DFT results

When tetragonal PbTi2GeO6 in P4mm is calculated with MACE-MPA-0 (machine-learned potential), the volume per atom is 14.2 A^3/atom.
We ran HSE06@PBE on orthorhombic BeZnO2 in Pmn2_1 and found that its computed Eg (direct) is 4.078 eV.
When tetragonal SmPtSi3 in I4mm (under biaxial strain of -0.5% in the (001) plane) is calculated with DFT (PBE), the net magnetization is 1.13 Bohr magnetons per atom.
We ran DFT (PBEsol) on tetragonal CaMnNiP2 in I-4m2 and found that its volume per atom is 14.2 A^3/atom.
We ran DFT (LDA) on orthorhombic CsNC in Amm2 (at the lattice parameters of CsNO) and found that its minimum optical phonon frequency ω_min at the Γ point (imaginary modes negative) is 134.1 cm⁻¹.
When a freestanding sheet of GeIn2S2Te2 is calculated with DFT (PBEsol), the average nearest-neighbor distance is 2.711 angstrom, the thickness between the outermost atoms is 9.865 angstrom, the cell parameter a is 3.950 angstrom and the mean bond length between the In site and its 6 nearest neighbours is 2.778 angstrom.
We ran MACE-MPA-0 (machine-learned potential) on Cd6S2Se3Te in P31m and found that its minimum optical phonon frequency ω_min at the Γ point (imaginary modes negative) is 36.25 cm⁻¹.
When LiF in Fm-3m (+0.5% biaxial strain in the (001) plane) is calculated with HSE06@PBE, the computed E_gap is 10.98 eV. In experiments on unstrained LiF (Fm-3m), the band gap is 13.7 eV (single crystal, optical absorption).
When A-type Y2O3 in P-3m1 is calculated with PET-OMat-S+D3(BJ) (machine-learned potential), the isotropic shear modulus μ (Hill approximation) is 47.41 GPa, the polycrystalline Young's modulus (Hill) is 128.3 GPa, the C11 is 252.8 GPa, the C12 is 144.7 GPa, the C13 is 100.7 GPa and the C33 is 166.6 GPa. When Y2O3 (Ia-3) is measured, the shear modulus is 66.3 GPa (single crystal, 295 K, Brillouin spectroscopy) and the Young's modulus is 181.1 GPa (polycrystal, 293 K).
We ran Stillinger-Weber (force field) on trigonal Zn5HgS6 in P3m1 and found that its volume per atom is 20.6 A^3/atom.
When orthorhombic Nb2WMoTe8 in Pmm2 is calculated with rev-vdW-DF2, the volumetric mass density is 7.975 g/cc, the average nearest-neighbor distance is 2.747 angstrom, the cell parameter a is 3.609 angstrom, the b-axis lattice constant is 13.75 angstrom, the lattice parameter c is 6.236 angstrom and the mean bond length between the Te site and its 3 nearest neighbours is 2.769 angstrom.
We ran DFT (PBEsol) on orthorhombic CsAgCl2 (remark: without LO-TO splitting) and found that its top zone-centre optical mode is 222 cm⁻¹.
We ran HSE03 on hexagonal CdS and found that its computed E_gap is 1.95 eV. Experimentally, it has a band gap of 2.4 eV (greenockite).
When rhombohedral CSi3 in R3m is calculated with revTPSS, the D(E) averaged from about 0.2 eV below to about 0.2 eV above EF is 0.229 states/eV per atom and the Fermi velocity averaged over the Fermi surface is 8.385 10⁵ m/s.
We ran DFT (LDA) on trigonal Mg2ZnO3 in P-3m1 and found that its total (electronic + ionic) dielectric constant is 12.9.
When trigonal Sn4Ge7Si in P3m1 (under biaxial strain of +0.8% in the (0001) plane) is calculated with r²SCAN+rVV10, the D(E) averaged from about 0.4 eV below to about 0.4 eV above EF is 0.106 states/eV per atom.
When trigonal In3PSb2 in P3m1 is calculated with DFT (PBE), the E_f is -0.12 eV atom⁻¹.
We ran DFT (PBEsol) on a freestanding sheet of SrZrTe6 (biaxial in-plane strain ε = -0.75%) and found that its average nearest-neighbor distance is 3.053 angstrom, its thickness between the outermost atoms is 9.186 angstrom, its minimum first-shell coordination distance d_min of Zr is 2.960 angstrom and its longest Zr–neighbour distance in the first coordination sphere is 3.159 angstrom.
We ran vdW-DF2 on ZnSiN2 in R-3m (remark: without LO-TO splitting) and found that its top zone-centre optical mode is 657 cm⁻¹.
We ran DFT (PBE) on trigonal Si2CGe in P3m1 and found that its D(E) averaged from about 0.2 eV below to about 0.2 eV above EF is 0.241 states/eV per atom.
When ScCu2InO4 in P-3m1 (+2% uniaxial strain along [1-100]) is calculated with GLLB-SC, the electron effective mass is 0.52 m_0.
We ran DFT (PBE) on monoclinic TaNbW2 in C2/m (C2/m ordering, 67% unlike pairs) and found that its D(E) averaged from about 0.4 eV below to about 0.4 eV above EF is 0.663 states/eV per atom.
When FeSi-type RuSi in P213 (-2.25% biaxial strain in the (001) plane) is calculated with GW (G0W0@PBEsol) (remark: doubtful: the step to a band edge, which was taken from another method's bands, may not hold here), the computed Eg (direct) is 0.429 eV. In the lab, unstrained RuSi (P213) shows a band gap of 0.26 eV (electrical transport).
We ran DFT (PBEsol) on rhombohedral Al2PSb in R3m and found that its isotropic shear modulus μ (Hill approximation) is 35.34 GPa, its polycrystalline Young's modulus (Hill) is 89.90 GPa, its C11 is 117.8 GPa, its C12 is 40.66 GPa and its C13 is 35.61 GPa.